compound & space group & case & functional & remark & calculated direct band gap [eV] & experiment \\
\hline
ordered MoS0.5Te1.5 & P3m1 & -1% biaxial strain in the (0001) plane & HSE & - & 1.065 & - \\
ZnSnCSe & I2_12_12_1 & +1.5% uniaxial strain along [010] & HSE & - & 0.839 & - \\
antifluorite K2Se & Fm-3m & - & HSE06@PBE & - & 3.154 & - \\
ordered Mg0.5Zn0.5O & Pmn2_1 & -0.8% uniaxial strain along [001] & HSE & - & 3.365 & Mg0.5Zn0.5O (alloy, P63mc): band gap = 4.5 eV (film) \\
ZnTa2O6 & C2/m & at 5 GPa & PBE0@PBE & - & 6.611 & ZnTa2O6 (Pbcn) at ambient pressure: band gap = 4.36 eV \\
YSc4GaN6 & P4mm & at 9 GPa & HSE & - & 0.916 & - \\
YSc2In2N5 & R3m & +0.75% uniaxial strain along [11-20] & GGA-PBE & - & 1.730 & - \\
Sr2GaSbO6 & Fm-3m & - & RPBE & doubtful: the gap is so narrow that the bands may be crossed or inverted & 0.085 & - \\
HfZr3O8 & Amm2 & +1% uniaxial strain along [100] & HSE06@PBE & - & 6.224 & - \\
CuAu-ordered GaAs0.5P0.5 & - & +2% biaxial strain in the (001) plane & PBE0@PBE & - & 1.913 & GaAs0.5P0.5 (alloy, F-43m): smallest direct gap = 2.04 eV (polycrystal, 1e+17 carriers per cm³, 300 K, electroreflectance) \\
CaZnSeTe & R3m & at 1.5 GPa & HSE06@PBE & - & 2.142 & - \\
RbI & Fm-3m & on the lattice of RbBr & GGA-PBE & - & 4.206 & unstrained RbI (rocksalt, Fm-3m): band gap = 6.1 eV \\